{"formula": "rhombohedral KNbO3", "xc": "r2SCAN+rVV10", "calculated smallest direct gap [eV]": 3.626}
{"formula": "monoclinic Ca3AlGa2Si2NbO14", "sg": "C2", "case": "uniaxial strain ε = +0.5% along [100]", "xc": "sX-LDA", "calculated smallest direct gap [eV]": 5.375}
{"formula": "orthorhombic InAl2P2Sb", "sg": "Imm2", "case": "fixed InAl2P2As cell", "xc": "r2SCAN meta-GGA", "calculated smallest direct gap [eV]": 0.388}
{"formula": "monoclinic Ag2Al2STeSe2", "sg": "C2", "xc": "HSE06 hybrid DFT", "calculated smallest direct gap [eV]": 2.318}
{"formula": "LiIO3", "sg": "P63", "xc": "GLLB-SC", "calculated smallest direct gap [eV]": 6.205}
{"formula": "rhombohedral SnC", "sg": "R3m", "xc": "r2SCAN meta-GGA", "calculated smallest direct gap [eV]": 1.024}
{"formula": "tetragonal AgGa3As2Te2", "sg": "P-4m2", "xc": "LAK", "calculated smallest direct gap [eV]": 0.550}
{"formula": "LaAgMo2O8", "sg": "I-4", "case": "+3% biaxial strain in the (001) plane", "xc": "DFT-LDA", "calculated smallest direct gap [eV]": 2.425}
{"formula": "monoclinic PdSnS4", "sg": "C2/m", "xc": "r2SCAN+D3(BJ)", "calculated smallest direct gap [eV]": 1.203}
{"formula": "BaZrAs2O8", "sg": "C2/m", "case": "on the lattice of BaTiAs2O8", "xc": "HSE12+SOC", "calculated smallest direct gap [eV]": 6.513}
{"formula": "orthorhombic CsAuS", "sg": "Cmcm", "xc": "r2SCAN0", "calculated smallest direct gap [eV]": 3.888}
{"formula": "monoclinic In2Te2BrI", "sg": "Cm", "xc": "HSE06+D3", "calculated smallest direct gap [eV]": 2.044}
{"formula": "Rh2O3(II)-type Ga2O3", "case": "uniaxial strain ε = +2% along [001]", "xc": "GW (G₀W₀@r2SCAN)", "calculated smallest direct gap [eV]": 4.633, "experiment": "unstrained Ga2O3 (β, C2/m): smallest direct gap = 4.9 eV (ARPES)"}
{"formula": "CaO", "case": "under biaxial strain of -3% in the (111) plane", "xc": "DD-RSH-CAM", "calculated smallest direct gap [eV]": 7.293, "experiment": "unstrained CaO (NaCl type, Fm-3m): smallest direct gap = 6.88 eV (single crystal, 2 K, direct gap at X point)"}
{"formula": "tetragonal SrCa3S4", "sg": "P4/mmm", "case": "uniaxial strain ε = -1.5% along [110]", "xc": "BEEF-vdW", "calculated smallest direct gap [eV]": 2.606}
{"formula": "pyrite-type PtN2", "case": "biaxially strained by +2.4% in the (001) plane, cell otherwise fixed", "xc": "GW (G₀W₀@r2SCAN)", "calculated smallest direct gap [eV]": 1.727}
{"formula": "rhombohedral BaSbO3", "sg": "R-3", "case": "under biaxial strain of -2.25% in the (11-20) plane", "xc": "HSE06 hybrid DFT", "calculated smallest direct gap [eV]": 2.777, "E_strain [meV atom⁻¹]": 10.71, "mean in-plane normal stress in the tension-positive convention [GPa]": -5.314, "experiment": "unstrained BaSbO3 (breathing-distorted cubic perovskite, Fm-3m): smallest direct gap = 2.54 eV (powder, 300 K, diffuse reflectance spectroscopy)"}
{"formula": "tetragonal Si3Ge2Sn", "sg": "I-4m2", "xc": "HSE12s", "calculated smallest direct gap [eV]": 0.729}
{"formula": "orthorhombic MgCdZn4Te6", "sg": "Pmm2", "xc": "DD-RSH-CAM", "calculated smallest direct gap [eV]": 2.471}
{"formula": "rhombohedral Ba2SSe", "sg": "R-3m", "case": "uniaxial [0001] strain of -2.4%, laterally clamped", "xc": "HSE06 hybrid DFT", "calculated smallest direct gap [eV]": 3.106, "E_strain [meV atom⁻¹]": 4.325, "axial stress under uniaxial loading (tensile positive) [GPa]": -1.593}
{"formula": "tetragonal MgZnO2", "sg": "P4/mmm", "case": "under 5 GPa", "xc": "DD-r2SCANH", "calculated smallest direct gap [eV]": 6.072, "experiment": "MgZnO2 (alloy, P63mc): band gap = 4.5 eV (film)"}
{"formula": "trigonal HfPtSSe3", "sg": "P3m1", "case": "under biaxial strain of +3% in the (0001) plane", "xc": "LDA (VWN)", "calculated smallest direct gap [eV]": 0.834}
{"formula": "Mg3Te2S", "sg": "Cc", "case": "+1.5% biaxial strain in the (001) plane", "xc": "HSE06 hybrid DFT", "calculated smallest direct gap [eV]": 2.991}
{"formula": "Ca3InAsO3", "sg": "P63/mmc", "xc": "DFT-LDA", "remark": "doubtful: the gap is so narrow that the bands may be crossed or inverted", "calculated smallest direct gap [eV]": 0.054}
{"formula": "rhombohedral KH", "sg": "R3m", "xc": "BLYP", "calculated smallest direct gap [eV]": 3.584}
{"formula": "tetragonal GaAlN2", "sg": "P4/nmm", "case": "under 4 GPa", "xc": "HSE06 hybrid DFT", "calculated smallest direct gap [eV]": 3.809}
{"formula": "tetragonal SrCaO2", "sg": "P4/mmm", "case": "under 8 GPa", "xc": "DFT (PBEsol)", "calculated smallest direct gap [eV]": 3.088}
{"formula": "trigonal Li2SrPbAs2", "sg": "P-3m1", "case": "fixed Li2SrPbSb2 cell", "xc": "B1WC", "calculated smallest direct gap [eV]": 1.021, "median optical excitation energy [eV]": 2.592}
{"formula": "trigonal In3Al3NP5", "sg": "P3m1", "case": "uniaxial strain ε = +0.5% along [1-100]", "xc": "HSE06 hybrid DFT", "calculated smallest direct gap [eV]": 0.289, "E_strain [meV atom⁻¹]": 0.230, "axial stress under uniaxial loading (tensile positive) [GPa]": 0.657}
{"formula": "trigonal BaCaAg2As2", "sg": "P-3m1", "xc": "HSE06 hybrid DFT", "calculated smallest direct gap [eV]": 0.512, "direction-averaged hole mass m_h (harmonic mean) [m₀]": 0.082}
{"formula": "Sr3SSe2", "sg": "P-3m1", "xc": "DFT-LDA", "calculated smallest direct gap [eV]": 2.633}
{"formula": "2H-SiC", "sg": "P63mc", "case": "uniaxial strain ε = +0.5% along [11-20]", "xc": "SOGGA11-X", "calculated smallest direct gap [eV]": 6.992, "experiment": "unstrained SiC (cubic, F-43m): smallest direct gap = 6.0 eV (300 K)"}